Calculated properties

## Fe3Al2Ge (space group P63/mmc)
DFT-r2SCAN results
largest local moment: 2.31 μ_B
magnetisation μ0M: 0.00 T
abs(P(EF)): 0.00 %
E(lowest non-FM order) − E(FM): -54 meV per magnetic atom

## F6Mg2V (space group P42/mnm, #136)
r2SCAN+U results
remark: the magnetic order is undecided
largest local moment: 2.28 μ_B
magnetisation μ0M: 0.34 T
E(lowest non-FM order) − E(FM): 0.0 meV per magnetic atom

## AgF6Pb (space group P-1, #2)
DFT-r2SCAN results
largest local moment: 0.59 μ_B
magnetisation μ0M: 0.00 T
E(lowest non-FM order) − E(FM): -3 meV per magnetic atom

## Fe2Ti2O7 (space group C2/m)
r2SCAN+U results
largest local moment: 3.94 μ_B
magnetisation μ0M: 0.00 T
E(lowest non-FM order) − E(FM): -49 meV per magnetic atom

## Cu5FeO8 (space group F-43m)
r2SCAN+U results
largest local moment: 3.72 μ_B
magnetisation μ0M: 0.25 T
E(lowest non-FM order) − E(FM): -86 meV per magnetic atom

## Co2K2Na4O5 (space group P42/mnm, #136)
r2SCAN+rVV10 results
largest local moment: 2.21 μ_B
magnetisation μ0M: 0.00 T
E(lowest non-FM order) − E(FM): -115 meV per magnetic atom

## Ir3MnY2 (space group P63/mmc, #194)
DFT-r2SCAN results
largest local moment: 3.48 μ_B
magnetisation μ0M: 0.00 T
abs(P(EF)): 0.00 %
E(lowest non-FM order) − E(FM): -85.4 meV per magnetic atom

## BCoMn (space group Fmmm, #69)
DFT-r2SCAN results
largest local moment: 2.86 μ_B
magnetisation μ0M: 0.80 T
abs(P(EF)): 52 %
E(lowest non-FM order) − E(FM): -25 meV per magnetic atom

## C2FeMgO6 (space group R-3, #148)
DFT-r2SCAN results
remark: the magnetic order is undecided
largest local moment: 3.46 μ_B
magnetisation μ0M: 0.49 T
E(lowest non-FM order) − E(FM): 0.0 meV per magnetic atom

## Ba2O9V3 (space group P21, #4)
r2SCAN+U results
largest local moment: 0.72 μ_B
magnetisation μ0M: 0.00 T
E(lowest non-FM order) − E(FM): -2 meV per magnetic atom

## Fe5Ga (space group Cmmm, #65)
DFT-r2SCAN results
largest local moment: 2.82 μ_B
magnetisation μ0M: 2.11 T
abs(P(EF)): 34 %
E(lowest non-FM order) − E(FM): 82 meV per magnetic atom

## Fe2VGa (space group Fm-3m)
DFT-r2SCAN results
largest local moment: 2.19 μ_B
magnetisation μ0M: 0.00 T
abs(P(EF)): 0.00 %

## B6Co20Mn3 (space group Fm-3m, #225)
DFT-r2SCAN results
largest local moment: 3.47 μ_B
magnetisation μ0M: 1.54 T
abs(P(EF)): 36 %
E(lowest non-FM order) − E(FM): 26 meV per magnetic atom
measured: B6Co20Mn3 (alloy, Fm-3m): saturation moment per atom 0.6931 μB (6 K, SQUID magnetometry)

## Co2FeSc (space group R-3m, #166)
DFT-r2SCAN results
largest local moment: 2.80 μ_B
magnetisation μ0M: 1.04 T
abs(P(EF)): 55 %
E(lowest non-FM order) − E(FM): 143 meV per magnetic atom

## Mn3Pd5 (space group Cmmm, #65)
DFT-r2SCAN results
largest local moment: 4.17 μ_B
magnetisation μ0M: 0.42 T
abs(P(EF)): 4 %
E(lowest non-FM order) − E(FM): -82 meV per magnetic atom
measured: ordered moment 4.2 μB (orthorhombic, powder, for Mn, one of two inequivalent Mn sites, neutron diffraction)

## Gd2Ge2Pt (space group C2/m, #12)
DFT-r2SCAN results
remark: the magnetic order is undecided
largest local moment: 7.24 μ_B
magnetisation μ0M: 0.00 T
abs(P(EF)): 0.00 %
E(lowest non-FM order) − E(FM): -3 meV per magnetic atom

## Fe5Ir7 (space group Cmmm, #65)
DFT-r2SCAN results
largest local moment: 3.06 μ_B
magnetisation μ0M: 0.16 T
abs(P(EF)): 8 %
E(lowest non-FM order) − E(FM): -64 meV per magnetic atom

## AlO4Sr2 (space group I4/mmm, #139)
DFT-r2SCAN results
largest local moment: 0.23 μ_B
magnetisation μ0M: 0.13 T
abs(P(EF)): 99 %
E(lowest non-FM order) − E(FM): 10 meV per magnetic atom

## ThCr4Al8 (space group I4/mmm)
DFT-r2SCAN results
largest local moment: 2.89 μ_B
magnetisation μ0M: 0.00 T
abs(P(EF)): 0.00 %
E(lowest non-FM order) − E(FM): -333 meV per magnetic atom

## LaMnO6Sb (space group P312, #149)
DFT-r2SCAN results
largest local moment: 2.52 μ_B
magnetisation μ0M: 0.00 T
E(lowest non-FM order) − E(FM): -3 meV per magnetic atom

## FeO (space group P-1, #2)
r2SCAN+U results
largest local moment: 3.45 μ_B
magnetisation μ0M: 0.00 T
E(lowest non-FM order) − E(FM): -31 meV per magnetic atom
measured: FeO (Fm-3m): ordered moment 4.03 μB (for Fe, for the composition Fe₀.₉₉O, at 8 K, by neutron diffraction, on a powder)

## Co3Ta (space group R-3m, #166)
DFT-r2SCAN results
largest local moment: 0.99 μ_B
magnetisation μ0M: 0.46 T
abs(P(EF)): 91 %
E(lowest non-FM order) − E(FM): 14 meV per magnetic atom

## ordered V3W1.5Mo0.5 (space group P21/m, #11)
DFT-r2SCAN results
largest local moment: 0.93 μ_B
magnetisation μ0M: 0.11 T
abs(P(EF)): 24 %
E(lowest non-FM order) − E(FM): 15 meV per magnetic atom

## Co5Ir3 (space group C2/c, #15)
DFT-r2SCAN results
largest local moment: 2.01 μ_B
magnetisation μ0M: 1.29 T
abs(P(EF)): 24 %
E(lowest non-FM order) − E(FM): 86 meV per magnetic atom